Simulation summary

Calculations on C18H20Ag2N8 [P-1] with r²SCAN+rVV10 yield an Ag 4d orbital occupancy per atom of 9.7, a silver 4d band centre (filled states only, valence band top at zero) of -2.59 eV, a C 2p orbital occupancy per atom of 2.7, a carbon 2p band centre (filled states only, valence band top at zero) of -4.63 eV, a N 2p orbital occupancy per atom of 3.6 and a nitrogen 2p band centre (filled states only, valence band top at zero) of -3.87 eV.
With DFT-r2SCAN, we obtain for beta-silver telluride a modulus of rigidity of 15.5 GPa, an E of 42.7 GPa, a Poisson ratio of 0.38, a mass density of 8.24 g cm⁻³, an incompressibility K of 55.7 GPa and an elastic anisotropy (universal index) of 0.47. When Ag2Te (P21/c) is measured, the density is 8.405 g/cm³ (III, hessite, monoclinic, 298 K, natural mineral) and the bulk modulus is 66.48 GPa (monoclinic beta-Ag2Te, powder, 300 K, high-pressure XRD).
Calculations on cesium thorate [C2/m] with r²SCAN+SOC yield a magnitude of the valence-band spin splitting of 0.00 meV, a coefficient α of the SOC-induced valence-band spin splitting of 0.00 eV Å, a conduction-electron spin splitting of 0.00 meV and a spin-splitting parameter α of the conduction band of 0.00 eV Å.
With DFT-r2SCAN, we obtain for RhGaCa2O6 [P21/c] a local magnetic moment on Rh of 0.87 Bohr magnetons.